Calculated properties

NiRu3 (#25) (under biaxial strain of -0.75% in the (001) plane) was studied in GGA-PBEsol, where its volume per atom equals 12.6 A^3/atom. Experimentally, GaCuS2 (I-42d) has a volume of 18.72 Å³/atom (diffraction). GaCuS2 (#46) was studied in r²SCAN, where its volume per atom equals 18.7 A^3/atom. Within HSE, Cu3Au4Pt (#47) is found to have a volume per atom of 15.3 A^3/atom. Within rVV10, C7H5P (Pc) is found to have a volume per atom of 11.8 A^3/atom. Within DFT-LDA, Fe2ZnSe4 (#12) is found to have a volume per atom of 16.8 A^3/atom. Ir6AgNi (#123) was studied in r²SCAN, where its volume per atom equals 14.2 A^3/atom. Ag2CaSi2 (#139) was studied in r²SCAN+rVV10, where its volume per atom equals 18.8 A^3/atom. Within GGA-PBEsol, Ba3SrAu2O (C2/m) (-0.5% uniaxial strain along [010]) (remark: doubtful: it relaxed to a cell whose proportions differ from the given one's by over 8%) is found to have a volume per atom of 31.0 A^3/atom. Mg6Te5Se (#12) (uniaxial strain ∥ [010]: -1.2%) was studied in SevenNet-l3i5 (machine-learned potential), where its volume per atom equals 25.5 A^3/atom. As measured, C2H5N11O2 (P-1) has a volume of 10.44 Å³/atom (153 K, diffraction). C2H5N11O2 (#2) was studied in r²SCAN+D3(BJ)-ATM, where its volume per atom equals 10.3 A^3/atom. Within HSE, TaNa2CsSe3O (#8) is found to have a volume per atom of 29.9 A^3/atom. Within PET-OMat-S (machine-learned potential), Pd7Sb (#225) is found to have a volume per atom of 15.9 A^3/atom. Within HSE, Sc5SiTe4 (#87) (under biaxial strain of +3% in the (001) plane) is found to have a volume per atom of 25.6 A^3/atom. Within PBEsol+D4, Zn5Be2S7 (#160) (under biaxial strain of +3% in the (0001) plane) is found to have a volume per atom of 18.2 A^3/atom. Within GGA-PBEsol, Ga2IrSr2 (#12) is found to have a volume per atom of 25.0 A^3/atom. Within PET-OMAD-S (machine-learned potential), Cd4SSe2Te (#38) (pressure: 2 GPa) is found to have a volume per atom of 27.6 A^3/atom. In the lab, MoF6 (Pnma) shows a volume of 14.84 Å³/atom (diffraction). MoF6 (R-3) was studied in vdW-DF2, where its volume per atom equals 13.2 A^3/atom. Experiment gives unstrained GaCuO2 (R-3m) a volume of 11.32 Å³/atom (diffraction). Within r²SCAN, delafossite GaCuO2 (#166) (uniaxial strain ∥ [11-20]: +1.5%) is found to have a volume per atom of 11.1 A^3/atom. As measured, unstrained Gd2O3 (Ia-3) has a volume of 15.70 Å³/atom (diffraction). Within r²SCAN, hexagonal Gd2O3 (P-3m1) (+0.5% biaxial strain in the (10-10) plane) is found to have a volume per atom of 14.3 A^3/atom. In the lab, unstrained PbGe4O9 (C2) shows a volume of 12.59 Å³/atom (diffraction). PbGe4O9 (C2) (+2.4% uniaxial strain along [100]) was studied in r²SCAN, where its volume per atom equals 12.9 A^3/atom. Within r²SCAN, Al2In2NAs3 (#25) (uniaxial strain ∥ [001]: +1%) is found to have a volume per atom of 21.7 A^3/atom. Hg4PbS5 (#156) was studied in GGA-PBEsol, where its volume per atom equals 27.0 A^3/atom. PtSn3S7Te (#160) was studied in HSE, where its volume per atom equals 24.2 A^3/atom. Within GGA-PBEsol, Y4Ag4Se3STe4 (Pm) is found to have a volume per atom of 25.7 A^3/atom. Pb2In8AsP3 (#6) was studied in HSE, where its volume per atom equals 25.2 A^3/atom. Within r²SCAN, ZnTa3N (#63) is found to have a volume per atom of 14.1 A^3/atom. In the lab, U3Si (Pm-3m) shows a volume of 20.52 Å³/atom (diffraction). U3Si (#139) (starting from orthorhombic Fmmm) was studied in r²SCAN, where its volume per atom equals 18.9 A^3/atom. Within r²SCAN, Mn6MgSe5Te2 (#160) is found to have a volume per atom of 27.8 A^3/atom. Within EAM (force field), Cu2Ta3 (#139) is found to have a volume per atom of 15.8 A^3/atom. ZnHgSeTe (#25) was studied in DFT-LDA, where its volume per atom equals 27.6 A^3/atom. As measured, unstrained GaTe (C2/m) has a volume of 29.94 Å³/atom (diffraction). Within vdW-DF-cx, rock-salt GaTe (uniaxial strain ∥ [001]: -0.75%) is found to have a volume per atom of 25.6 A^3/atom. Experimentally, TaSe2 (P63/mmc) has a volume of 21.58 Å³/atom (diffraction). TaSe2 (#166) was studied in r²SCAN+D3(BJ), where its volume per atom equals 22.4 A^3/atom.